Simulation summary

hexagonal manganese telluride (#194), -2% equibiaxial strain in (0001)
functional: DFT-PBEsol
cell parameter a: 3.910 Å
density: 7.220 g/cc
mean nearest-neighbour distance: 2.759 Å
minimum first-shell coordination distance d_min of Te: 2.759 Å
longest Te bond length in the first coordination shell: 2.759 Å
lab value: unstrained MnTe (hP4, P63/mmc): a = 4.14 Å; unstrained MnTe (α, NiAs type, P63/mmc): density 6.08 g/cm³ (293 K, X-ray unit cell volume)

monoclinic ordered CoSi₀.₅Ge₀.₅ (#8), +0.8% uniaxial strain parallel to [001]
functional: DFT (r2SCAN)
cell parameter a: 11.15 Å
unit-cell edge length b: 3.673 Å
unit-cell parameter c: 4.869 Å
density: 7.413 g/cc
mean nearest-neighbour distance: 2.339 Å
minimum first-shell coordination distance d_min of Si: 2.316 Å

hexagonal VPt₃ intermetallic (#194), nonmagnetic calculation
functional: DFT (r2SCAN)
cell parameter a: 5.475 Å
unit-cell parameter c: 4.512 Å
density: 18.04 g/cc
mean nearest-neighbour distance: 2.694 Å

trigonal copper hafnium phosphide Cu₂HfP₂ (#164), -1% equibiaxial strain in (0001)
functional: DFT (r2SCAN)
cell parameter a: 3.744 Å
unit-cell parameter c: 6.178 Å
density: 8.137 g/cc
mean nearest-neighbour distance: 2.357 Å
minimum first-shell coordination distance d_min of P: 2.285 Å
longest P bond length in the first coordination shell: 2.647 Å
lab value: unstrained Cu2HfP2 (P-3m1): a = 3.799, c = 6.16 Å (powder)

tetragonal Sc₅PSe₄ (#87), external pressure of 8 GPa
functional: DFT (r2SCAN)
cell parameter a: 8.400 Å
unit-cell parameter c: 5.299 Å
density: 5.078 g/cc
mean nearest-neighbour distance: 2.574 Å
minimum first-shell coordination distance d_min of P: 2.493 Å
longest P bond length in the first coordination shell: 2.649 Å

C6H6In2F2Se4 (P-1), at 1 GPa
functional: HSE06+D3
cell parameter a: 6.400 Å
unit-cell edge length b: 6.507 Å
unit-cell parameter c: 8.493 Å
density: 3.450 g/cc
mean nearest-neighbour distance: 1.431 Å

hexagonal Ti₅Ge₃O (#193)
functional: DFT (r2SCAN)
cell parameter a: 7.504 Å
unit-cell parameter c: 5.220 Å
density: 6.173 g/cc
mean nearest-neighbour distance: 2.434 Å

tetragonal MgPd₄Ag₄ intermetallic (#139)
functional: DFT (r2SCAN)
cell parameter a: 8.407 Å
unit-cell parameter c: 4.091 Å
density: 10.12 g/cc
mean nearest-neighbour distance: 2.796 Å
minimum first-shell coordination distance d_min of Ag: 2.795 Å
longest Ag bond length in the first coordination shell: 2.855 Å

Pt4Cu3Al (I4/mmm)
functional: DFT (r2SCAN)
cell parameter a: 3.983 Å
unit-cell parameter c: 13.73 Å
density: 15.21 g/cc
mean nearest-neighbour distance: 2.618 Å
minimum first-shell coordination distance d_min of Cu: 2.612 Å
longest Cu bond length in the first coordination shell: 2.816 Å

rhombohedral Cd₂Li₂PSb (#160)
functional: DFT-PBEsol
cell parameter a: 4.486 Å
unit-cell parameter c: 21.98 Å
density: 5.092 g/cc
mean nearest-neighbour distance: 2.665 Å

trigonal zinc oxide (#156), -2.4% uniaxial strain parallel to [112̄0]
functional: DFT (r2SCAN)
cell parameter a: 3.242 Å
unit-cell parameter c: 13.21 Å
density: 5.729 g/cc
mean nearest-neighbour distance: 1.971 Å
minimum first-shell coordination distance d_min of O: 1.970 Å
longest O bond length in the first coordination shell: 1.974 Å
lab value: unstrained ZnO (P63mc): density 5.6 g/cm³ (pigment)

YCuO3 (R-3c), +1.6% biaxial strain in the (0001) plane
functional: DFT (r2SCAN)
cell parameter a: 5.503 Å
unit-cell parameter c: 12.34 Å
density: 6.168 g/cc
mean nearest-neighbour distance: 2.016 Å
minimum first-shell coordination distance d_min of O: 1.955 Å
longest O bond length in the first coordination shell: 1.955 Å

tetragonal Co₄Pt₅Cu intermetallic (#123), +2% equibiaxial strain in (001)
functional: DFT-PBEsol
cell parameter a: 2.727 Å
unit-cell parameter c: 17.75 Å
density: 16.04 g/cc
mean nearest-neighbour distance: 2.608 Å
minimum first-shell coordination distance d_min of Pt: 2.585 Å
longest Pt bond length in the first coordination shell: 2.727 Å

rhombohedral SnSbAs₂ (#160)
functional: rVV10
cell parameter a: 4.061 Å
unit-cell parameter c: 23.24 Å
density: 5.858 g/cc
mean nearest-neighbour distance: 2.779 Å

orthorhombic BiYLa₂O₄Te₂ (#38), -3% uniaxial strain parallel to [010]
functional: DFT (r2SCAN)
cell parameter a: 5.770 Å
unit-cell edge length b: 5.555 Å
unit-cell parameter c: 12.97 Å
density: 7.149 g/cc
mean nearest-neighbour distance: 2.523 Å
minimum first-shell coordination distance d_min of O: 2.256 Å

orthorhombic strontium aluminum oxide Sr₂Al₂O₅ (#71)
functional: hybrid DFT (HSE06)
cell parameter a: 3.737 Å
unit-cell edge length b: 6.025 Å
unit-cell parameter c: 15.90 Å
density: 2.868 g/cc
mean nearest-neighbour distance: 1.870 Å